1. Ca2SnS4 (Ama2), neutral vacant Sn site (Va_Sn), supercell of 28 atoms: HSE06 calculated largest energy gap near the Fermi level 2.221 eV, calculated E_gap (HOMO-LUMO) 2.221 eV; vs expt.: undoped Ca2SnS4 (orthorhombic): band gap = 2.32 eV
2. SrSnTeO6 (P312), (11-20) surface, 10.7 Å film: HISS+SOC (remark: doubtful: it includes the strain energy of another functional's geometry) E_surf 1.4 J/m2
3. InGaPAs (Pmm2), (010) surface, 10.2 Å film: r2SCAN E_surf 0.7 J/m2
4. LiFeO2 (Cmcm): PBEsol density of states within about 0.4 eV of the Fermi energy 0.606 states/eV per atom
5. La8Ga6AlTl (Fmm2): r2SCAN average distance d_avg from Tl to the 2 nearest atoms 2.828 Å
6. 1T-TiS2, Ti-site Y (Y_Ti), 1 out of 9: rVV10 density of states within about 0.4 eV of the Fermi energy 0.212 states/eV per atom
7. BeZnTe2 (P3m1), (11-20) surface, 6.2 Å film: HLE17 ionization potential 6.8 eV
8. Mn3GeC (I4/mcm), C-site N (N_C), 1 out of 8: SevenNet-l3i5 (machine-learned potential) substitution energy E_sub -0.9 eV
9. La2Au7Al3 (P2/m), neutral B at an interstitial site (B_i), vs. pure elements, 24 atoms/cell: r²SCAN+SOC (remark: doubtful: it includes the strain energy of another functional's geometry) defect formation energy 1.8 eV
10. Ca3Mg2Ag (C2/m), neutral Ag on the Mg site (Ag_Mg) (next to 4 Ag, 8 Ca and 2 Mg), vs. pure elements, 36 atoms/cell: HSE06 (remark: doubtful: it includes the strain energy of another functional's geometry) defect formation energy -0.5 eV
11. Ba3Pd3GaSi2Ge6 (Fmm2): PBEsol density of states within about 0.4 eV of the Fermi energy 0.357 states/eV per atom, ΔE_mix vs. I4mm BaPdSiGe2 and I4mm BaPdGaGe2 -2.323 meV/atom
12. Rh2Ni3 (R-3m), (10-11) surface, 6.7 Å film: HSE06 (remark: doubtful) workfunction 4.3 eV
13. LuZn12 (C2/m), Ga substituting for Zn (10-fold site), 1 in 24: HSE06 substitution energy E_sub 0.2 eV
14. Ba2ScZrO6 (Fm-3m): PBEsol density of states within about 0.4 eV of the Fermi energy 0.714 states/eV per atom
15. AlB2-type WB2: MACE-MPA-0 (machine-learned potential) cell volume per atom 9 Å3/atom; vs expt.: volume = 8.03 Å³/atom (diffraction)
16. KMnSbI6 (P312), (11-20) facet, 15.1 Å thick: HISS calculated band gap E_g 3.4 eV